Computed values

| Formula | Symmetry | Case | experiment | Theory | Remark | Result |
|---|---|---|---|---|---|---|
| B2 C1 Se1 | I4̄2d | - | - | DD-r2SCANH | - | computed band-gap energy 1.72 eV |
| Al4 Cu2 Ir1 Pt1 | P3m1 | - | - | r2SCAN meta-GGA | - | density of states N(E) averaged over approximately E_F ± 0.2 eV 0.271 states/eV per atom |
| Cu2 Ti3 | I4/mmm | - | - | LAK | - | density of states N(E) averaged over approximately E_F ± 0.2 eV 1.013 states/eV per atom |
| tetradymite-type Bi₂Te₂Se | - | -1.5% uniaxial strain parallel to [11̄00] | - | r2SCAN+D3(BJ)-ATM | - | ΔE vs. the undeformed cell 1.394 meV/atom; σ_uniaxial (tensile > 0) -0.878 GPa |
| Ag2 Cd1 Ge1 Se1 Te3 | Cm | - | - | MS0 | - | ΔH_f -0.20 eV atom⁻¹ |
| MoAlSb | I4mm | - | - | HSE06 hybrid DFT | - | density of states N(E) averaged over approximately E_F ± 0.4 eV 0.063 states/eV per atom |
| Pd1 Sn1 | Cmcm | - | - | HSE06 hybrid DFT | without LO-TO splitting | highest-frequency Γ mode without LO–TO splitting 172 cm^-1 |
| C3 Si2 | Imm2 | - | - | HSE06 hybrid DFT | - | ΔH_f 0.44 eV atom⁻¹ |
| LaNi4In | F-43m | - | - | HSE06 hybrid DFT | - | cell volume per atom 15.2 A^3/atom |
| PbCdSSe | P3m1 | - | - | PET-OMat-S (machine-learned potential) | - | softest optical mode frequency at q = 0 (negative if unstable) 38.07 cm^-1; lattice thermal conductivity at 300 K, averaged over x, y and z 2.040 W/(m K); 300 K lattice thermal conductivity (LTC) transverse to the c axis 2.325 W/(m K); lattice thermal conductivity in the c direction at 300 K 1.471 W/(m K); mean κ_lat of the monoisotopic crystal at T = 300 K 2.054 W/(m K) |
| Cu2CrScO4 | P2/m | on the lattice of Cu2CrGaO4 | - | PBEsol+DMFT | - | maximum long-time d-shell magnetic moment in the paramagnetic phase 2.906 μB; maximum short-time (τ = 0) d-shell moment 3.053 μB |
| 2H β-GaSe | - | 1 GPa | GaSe (P63/mmc) at ambient pressure: volume 24.13 Å³/atom (diffraction) | PBEsol+D3(BJ) | - | cell volume per atom 22.7 A^3/atom |
| HgCd4STe4 | R3m | +1.6% biaxial strain in the (0001) plane, other dimensions held | - | r2SCAN meta-GGA | without LO-TO splitting | highest-frequency Γ mode without LO–TO splitting 259 cm^-1 |
| Sn4GeSi3 | R3m | +4.5% shear strain between [1-100] and [0001] | - | r2SCAN meta-GGA | doubtful | density of states N(E) averaged over approximately E_F ± 0.2 eV 0.167 states/eV per atom |
| Ag4Zn2InGa | Cmmm | - | - | SCAN | doubtful: it includes the strain energy of another functional's geometry | mixing enthalpy with respect to I4/mmm Ag₂ZnIn and I4/mmm Ag₂ZnGa 6.951 meV/atom |
| Pd1 V2 | P4/nmm | 2 GPa | - | HSE06 hybrid DFT | - | density of states N(E) averaged over approximately E_F ± 0.2 eV 0.611 states/eV per atom |
| Cu1 N2 P1 | I4̄2d | -2.4% uniaxial strain parallel to [001] | - | DFT (PBEsol) | - | softest optical mode frequency at q = 0 (negative if unstable) 114.8 cm^-1; mean high-frequency relative permittivity 6.823; mean long-wavelength refractive index 2.612; double refraction (n_e − n_o) -0.055 |
| In4As3Sb | R3m | -0.5% biaxial strain in the (0001) plane | - | r2SCAN meta-GGA | - | lattice parameter a 4.377 Å; c 43.29 Å; ρ 5.588 g/cm3; average nearest-neighbor distance ⟨d_NN⟩ 2.662 Å; shortest center-to-vertex distance in the As coordination polyhedron 2.636 Å; largest As–ligand distance in the first coordination shell 2.668 Å |
| Cs2 Se4 Ta1 Tl1 | I4̄2m | - | - | TM | - | cell volume per atom 35.8 A^3/atom |
| Ag3 Bi1 | Pmmn | - | - | r2SCAN meta-GGA | - | density of states N(E) averaged over approximately E_F ± 0.2 eV 0.319 states/eV per atom |
| Au1 Ba1 Ca2 La1 | P4/mmm | - | - | r2SCAN meta-GGA | - | c-axis resistivity scaling figure of merit (ρ_0λ) 19.32 10⁻¹⁶ Ω m² |
| C1 Ge3 | P4̄m2 | - | - | PET-OMAD-S (machine-learned potential) | - | softest optical mode frequency at q = 0 (negative if unstable) 118.4 cm^-1 |
| Al3 As3 Ga4 Sb4 | R3m | - | - | HSEsol | doubtful: the gap is so narrow that the bands may be inverted | hole eff. mass (directional harmonic avg.) 0.143 m0 |
| PdTl2F6 | Fm-3m | -1.5% uniaxial strain along [110] | - | PET-MAD-S 1.6 (machine-learned potential) | - | ΔE vs. the undeformed cell 0.337 meV/atom; σ_uniaxial (tensile > 0) -0.402 GPa |